With LDA, we obtain for ordered Si0.5Sn0.5 in P-6m2, No. 187 (P = 0.5 GPa) (remark: doubtful: the gap is so narrow that the bands may be crossed or inverted) a calculated direct band gap of 0.187 eV. With HSE, we obtain for KIBr2 in R-3m a calculated direct band gap of 3.028 eV. With HSE12s, we obtain for moganite (SiO2) (ε_biax = -1.5% in the (100) plane) a calculated direct band gap of 8.394 eV, an energy relative to the unstrained structure of 0.928 meV/atom and a direction-averaged in-plane stress σip (positive for tension) of -0.706 GPa. Experimentally, unstrained SiO2 (P42/mnm) has an optical gap of 8.75 eV (single crystal, 290 K, optical absorption threshold). Calculations on CaC2-type BaO2 ([110] axis strained by +1.5%, remaining dimensions unchanged) with GGA-PBEsol yield a calculated direct band gap of 2.070 eV. With PBE0, we obtain for AgNCO in Cmcm, No. 63 a calculated direct band gap of 4.205 eV. Calculations on In2AlN3 in P3m1 (-3% biaxial strain in the (0001) plane) with GGA-PBEsol yield a calculated direct band gap of 0.203 eV. With SCAN+rVV10, we obtain for CaPbF6 (calcium lead fluoride) in Fm-3m, No. 225 (P = 8 GPa) a calculated direct band gap of 5.075 eV. With r²SCAN, we obtain for In2Ga2P3As in P3m1, No. 156 a calculated direct band gap of 0.837 eV. Calculations on GaAl3BAs5 in R3m, No. 160 ((0001)-plane biaxial strain: +1.5%, cell clamped out of plane) with HSE yield a calculated direct band gap of 0.846 eV, an energy relative to the unstrained structure of 5.532 meV/atom and a direction-averaged in-plane stress σip (positive for tension) of 2.712 GPa. With HSE, we obtain for famatinite-type Cu3AsSe4 (+3% [110]/[001] shear strain) (remark: doubtful) a calculated direct band gap of 0.363 eV. Measurements on unstrained Cu3AsSe4 (I-42m) find a band gap of 0.88 eV (298 K). Calculations on ScAgSe2 (scandium silver selenide) in P3m1, No. 156 (at the lattice parameters of ScAgS2) with LDA yield a calculated direct band gap of 1.172 eV. With AM05, we obtain for CsRbK2I4 in P2/m a calculated direct band gap of 3.913 eV. Calculations on LaScInN3 in P2/m (on the lattice of YScInN3) with HSE yield a calculated direct band gap of 1.130 eV. Calculations on monoclinic Li2CO3 with r2SCAN+rVV10 yield a calculated direct band gap of 5.915 eV. Experiment gives it an optical gap of 7.5 eV (roughly, between 7.1 and 7.6 eV by the onset's assumed shape, at 295 K, by reflection electron energy loss spectroscopy). With M06-HF, we obtain for AgAlSiS4 in I-4 (+1% biaxial strain in the (001) plane, other dimensions held) a calculated direct band gap of 9.223 eV. With HISS, we obtain for Ca2Zn5O7 (calcium zinc oxide) in R3m, No. 160 a calculated direct band gap of 3.232 eV. Calculations on Cs2PtF4Cl2 in I4/mmm, No. 139 (under uniaxial strain of +2% in the [001] direction) with HSE yield a calculated direct band gap of 3.638 eV. Calculations on AuGaS2 (gold gallium sulfide) in I-42d, No. 122 with r2SCAN+SOC yield a calculated direct band gap of 0.228 eV. With mBJ, we obtain for Sr2CaSnTe2Se2 in P2/m, No. 10 a calculated direct band gap of 2.211 eV. Calculations on BeZnPbTe3 in Cc with DD-RSH-CAM+SOC yield a calculated direct band gap of 1.705 eV. Calculations on Ga2AlAs3 (gallium aluminum arsenide) in I-4m2, No. 119 with HSE yield a calculated direct band gap of 1.772 eV. With HSE, we obtain for geikielite (MgTiO3) in R-3 (+2% biaxial strain in the (11-20) plane) a calculated direct band gap of 5.190 eV. Experiment gives unstrained MgTiO3 (R-3) a band gap of 3.7 eV (298 K). Calculations on ordered Mg0.75Zn0.25O in Pmmm, No. 47 ([010] axis strained by -3%, remaining dimensions unchanged) with HSE yield a calculated direct band gap of 5.732 eV. Calculations on SrP3 (strontium phosphide) in C2/m, No. 12 with sX-LDA yield a calculated direct band gap of 1.158 eV.